Simulation summary

Formula  Space group  System  Functional  Remark  Incompressibility [GPa]  observed
Pt3Ni5Ge3Si5  Pm, No. 6  -  SevenNet-l3i5 (machine-learned potential)  -  159  -
HgMg4S5  R3m, No. 160  -  DFT (PBEsol)  -  58  -
LiAg2Tl  I4/mmm  -  SevenNet-l3i5 (machine-learned potential)  -  53  -
Mg (magnesium)  R-3m, No. 166  -  DFT (PBEsol)  -  38  Mg (hcp, P63/mmc): bulk modulus 35.6 GPa (298 K, annealed)
PbCrO3  Pm-3m, No. 221  -  PET-OMat-S (machine-learned potential)  not the ground state  150  bulk modulus 59 GPa (cubic perovskite, low-pressure phase, 298 K, equation-of-state fit with pressure derivative fixed at 4, high-pressure XRD)
CaLiBi  P4/nmm, No. 129  -  PET-OMat-S (machine-learned potential)  -  31  -
GaBP2  R3m, No. 160  -  DFT-LDA  -  116  -
ZrNi6Si6  P6/mmm  -  MACE-MPA-0 (machine-learned potential)  -  182  -
Mg2SnGeO6  R3, No. 146  -  SevenNet-0 (machine-learned potential)  -  149  -
HfTi2ZrN4  P2/m, No. 10  -  PET-OMat-S (machine-learned potential)  -  250  -
Al3NP2  P3m1, No. 156  -  r2SCAN meta-GGA  -  108  -
InGa2N3  P6_3mc, No. 186  -  DFT (PBEsol)  -  164  -
CrTi2TaC4  Cmmm  -  MACE-MPA-0 (machine-learned potential)  -  288  -
ScN  P63/mmc  started as P-3m1  DFT (PBE)  -  188  ScN (Fm-3m): bulk modulus 221 GPa (powder, synchrotron XRD in a diamond anvil cell to 53.9 GPa)
AuInO2  R-3m, No. 166  keeping the AgInO2 lattice  DFT (PBEsol)  -  133  -
NaCrO2 (sodium chromite)  C2/m, No. 12  -  DFT-LDA  -  144  -
Nb (niobium)  Im-3m, No. 229  -  DFT (PBEsol)  -  184  bulk modulus 170.3 GPa (bcc, polycrystal, 298 K)
cubic cadmium zirconate  -  -  DFT (PBEsol)  -  169  -
α-germanium telluride  R3m, No. 160  -  DFT (PBEsol)  -  53  bulk modulus 49.9 GPa
Pb2CGe  P3m1  -  DFT (PBE)  -  48  -
Ti4CP2  P-62m, No. 189  -  SevenNet-l3i5 (machine-learned potential)  -  153  -
SnSi3O8  P1, No. 1  -  rigid-ion Morse (force field)  doubtful: it relaxed to a cell whose proportions differ from the given one's by over 8%  43  -
IrAgRuAl9  P4mm, No. 99  -  MACE-MPA-0 (machine-learned potential)  -  128  -
Pd3Li  Pm-3m  on the lattice of Pd3Sn  DFT (PBE)  -  60  -